Computed values

Compound & Symmetry & Case & experiment & Functional & Remark & Result \\
\hline
tetragonal Ca3SbBrCl2 & P4/mmm & - & - & r²SCAN & - & volume per atom 31.0 Å^3/atom \\
orthorhombic VCo4Ga3 & Cmmm & 42% unlike-species pairs, Cmmm ordering & - & PET-OMat-S (machine-learned potential) & - & volume per atom 12.0 Å^3/atom \\
cubic UNi4Al & F-43m & ε_biax = +3% in the (001) plane, all other strains zero & - & r2SCAN+rVV10 & - & density of states within about 0.2 eV of the Fermi energy 1.308 states/eV per atom; total energy per atom referenced to zero strain 28.68 meV per atom; half-trace of the in-plane stress tensor (compression negative) 10.72 GPa \\
laitakarite (Bi4Se3) & R-3m & +1.2% uniaxial strain along [0001] & - & GFN1-xTB (tight binding) & - & total energy per atom referenced to zero strain 0.445 meV per atom; σ_uniaxial (tensile > 0) 0.426 GPa \\
monoclinic Pb4Se5S & C2/m & - & - & r²SCAN & doubtful: it relaxed to a cell whose proportions differ from the given one's by over 8% & volume per atom 30.7 Å^3/atom \\
monoclinic La2V2B3 & C2/m & - & - & PET-OMat-S (machine-learned potential) & - & formation energy from the elements -0.03 eV per atom \\
tetragonal Au2Ag2Ga & P4/mbm & uniaxial strain ∥ [110]: -1% & - & r²SCAN & - & volume per atom 18.6 Å^3/atom \\
orthorhombic Mg2ZnSe2Te & Cmc21 & - & - & PET-MAD-S 1.6 (machine-learned potential) & without LO-TO splitting & maximum zone-center phonon frequency (no LO-TO splitting) 293 cm⁻¹ \\
cubic SiO2 & Ia-3d & - & SiO2 (P42/mnm): highest zone-centre phonon 966.2 cm⁻¹ (Raman) & GGA-PBEsol & without LO-TO splitting & maximum zone-center phonon frequency (no LO-TO splitting) 1191 cm⁻¹ \\
tetragonal Mn2Pd12BiSb & I4/mmm & FM ordering & - & MS0 & - & magnetic moment 0.66 Bohr magnetons per atom \\
trigonal CaK2Se2 & P-3m1 & (10-10) biaxial strain, ε = -0.8% & - & r²SCAN & doubtful & orientationally averaged effective hole mass (harmonic average) 2.552 mₑ \\
cubic PbIn2O4 & Fd-3m & - & - & r²SCAN & - & orientationally averaged effective hole mass (harmonic average) 1.375 mₑ; Hill shear modulus 25.41 GPa; Hill-averaged Young's modulus 71.63 GPa; elastic constant C11 163.5 GPa; elastic constant C12 116.5 GPa \\
MoReGaC & P-3m1 & - & - & GGA-PBEsol & - & lowest Γ-point phonon frequency excluding acoustic modes (imaginary reported as negative) -53.92 cm⁻¹ \\
tetragonal Ba3GeS4 & P4/mmm & - & - & r²SCAN & - & orientationally averaged effective hole mass (harmonic average) 0.385 mₑ \\
tetragonal CoNi3 & P4/nmm & - & CoNi3 (alloy, Fm-3m): ordered moment 1.9 μB (for Co, neutron diffuse scattering) & PBEsol+SOC & - & density of states within about 0.2 eV of the Fermi energy 1.386 states/eV per atom; maximum atom-resolved spin moment 1.624 Bohr magnetons; maximum on-site orbital magnetic moment (absolute value) 0.072 Bohr magnetons \\
monoclinic Fe2CoPd3 & P2/m & - & - & r²SCAN & - & volume per atom 13.6 Å^3/atom \\
BaLaAlO4 & I4mm & - & - & SevenNet-l3i5 (machine-learned potential) & doubtful: it relaxed to a cell whose proportions differ from the given one's by over 8% & formation energy from the elements -3.05 eV per atom \\
monoclinic Pt2MoTeSe5 & Cm & - & - & MACE-MPA-0 (machine-learned potential) & doubtful: it relaxed to a cell whose proportions differ from the given one's by over 8% & lowest Γ-point phonon frequency excluding acoustic modes (imaginary reported as negative) 58.54 cm⁻¹ \\
Co3CuNi4 & P2/m & - & - & r²SCAN & doubtful: it includes the strain energy of another functional's geometry & formation energy from the elements 0.04 eV per atom \\
orthorhombic RbTlAu2I4 & I222 & - & - & GAM & - & orientationally averaged effective hole mass (harmonic average) 1.302 mₑ \\
VCo2Al & P4/mmm & - & - & MACE-MPA-0 (machine-learned potential) & - & elastic constant C44 104.6 GPa; isotropic Poisson ratio (VRH) 0.379 \\
monoclinic In3Ga2P2Sb3 & C2 & - & - & optB88-vdW & doubtful: the gap is so narrow that the bands may be crossed or inverted & calculated energy gap 0.02 eV \\
rhombohedral RbSmO2 & R-3m & uniaxial strain ∥ [0001]: +0.75% & - & GGA-PBEsol & - & magnetic moment 1.25 Bohr magnetons per atom \\
trigonal YLuN2 & P-3m1 & (0001) biaxial strain, ε = +1.2% & - & WC & - & total energy per atom referenced to zero strain 4.833 meV per atom; half-trace of the in-plane stress tensor (compression negative) 4.641 GPa \\